Compound	Symmetry	Functional	Remark	Result	expt.
MgSiF6	P42nm	r²SCAN	-	theoretical direct band gap 8.77 eV	-
rhombohedral LaFeO3	R-3c	r2SCAN+U	-	theoretical direct band gap 2.76 eV	-
TiOF	P21/m	r2SCAN+rVV10	-	theoretical direct band gap 0.26 eV	-
manganese iron oxide (MnFe2O4)	I-4	r2SCAN+U	-	theoretical direct band gap 2.67 eV	-
Na3Ca(SO4)2F	Fmm2	PBEsol	-	theoretical direct band gap 5.21 eV	-
Cs2K4SbP	P4/mmm	HSE06	-	theoretical direct band gap 1.87 eV	-
strontium mercury phosphide (Sr2HgP2)	I4/mmm	HSE06	-	theoretical direct band gap 1.73 eV	-
rubidium silver mercury telluride (RbAgHgTe2)	I-4m2	HSE06	-	theoretical direct band gap 0.98 eV	-
HgBO2	P-1	r2SCAN+rVV10	-	theoretical direct band gap 3.01 eV	-
Li3OF	Cmcm	HSE06	-	theoretical direct band gap 5.81 eV	-
strontium gold tin selenide (SrAu2SnSe4)	I222	HSEsol	-	theoretical direct band gap 1.58 eV; ρ 6.89 g/cm^3	-
sodium tantalum fluoride (NaTaF6)	R-3	HSE06	-	theoretical direct band gap 8.82 eV	-
LiCaBi	F-43m	HSE06	-	theoretical direct band gap 1.94 eV	-
MgCm2TiO6	R-3	HSE06	-	theoretical direct band gap 4.89 eV	-
zinc molybdenum oxide (Zn2Mo3O8)	R3m	HSE06	-	theoretical direct band gap 2.60 eV	Zn2Mo3O8 (P63mc): smallest direct gap = 1.9 eV (single crystal, photoelectrochemical photocurrent spectrum)
manganese vanadium oxide (Mn2VO4)	C2/m	r²SCAN	-	theoretical direct band gap 0.39 eV	-
sodium manganese fluoride (NaMnF4)	C2/m	HSE06	-	theoretical direct band gap 4.45 eV; ρ 3.21 g/cm^3	-
TmAgTe2	P-421m	HSE06	4f levels left out	theoretical direct band gap 1.43 eV	-
vanadium oxide (V2O5)	Fdd2	r2SCAN+U	-	theoretical direct band gap 3.11 eV	V2O5 (Pmmn): smallest direct gap = 2.3 eV (powder, diffuse reflectance)
yttrium tungsten nitride (YWN3)	Pna21	HSE06	-	theoretical direct band gap 1.92 eV	-
sodium telluride (Na2Te)	Fm-3m	HSE06	-	theoretical direct band gap 2.94 eV	-
TlOCl	Pmmn	HSE06	-	theoretical direct band gap 2.22 eV	-
CaIn2As2	P63/mmc	r²SCAN	-	theoretical direct band gap 0.32 eV	-
BaIn2SiS6	Cc	HSE06	-	theoretical direct band gap 3.41 eV	-
sodium niobium oxide (Na2Nb4O11)	P1	r2SCANh	-	theoretical direct band gap 4.27 eV; ρ 4.79 g/cm^3	Na2Nb4O11 (C2/c): band gap = 3.6 eV (powder), density = 4.82 g/cm³ (X-ray density)
rubidium radium bromide (RbRaBr3)	Pnma	HSE06	-	theoretical direct band gap 5.27 eV	-
Ca2SiB2O7	P-421m	HSE06	-	theoretical direct band gap 7.82 eV; ρ 3.31 g/cm^3; E_compound − E_competing phases 10 meV/atom	-
strontium uranium fluoride (Sr2UF8)	I4/mmm	r2SCAN+U	-	theoretical direct band gap 1.87 eV	-
CsGaO2	C2/c	HSE06	-	theoretical direct band gap 4.76 eV	-
lithium strontium antimonide (LiSrSb)	Pnma	HSEsol	-	theoretical direct band gap 1.12 eV; theoretical SOC-corrected band gap 0.95 eV; ρ 4.50 g/cm^3; E_compound − E_competing phases -87 meV/atom	-
Li2Mg4GeAs2	P-3m1	HSE06	-	theoretical direct band gap 1.67 eV	-
titanium tin oxide (TiSn2O4)	P21/c	HSE06	-	theoretical direct band gap 2.51 eV	TiSn2O4 (P42/mbc): band gap = 1.5 eV (powder, surface photovoltage spectroscopy)